First-principles data

delafossite LuAgO₂ (R-3m, No. 166); r2SCAN meta-GGA; a-axis lattice constant: 3.410 Å; c: 18.71 Å; ρ: 8.328 g/cc; average nearest-neighbor distance: 2.107 Å; vs lab value: a = 3.409, c = 18.588 Å (powder XRD)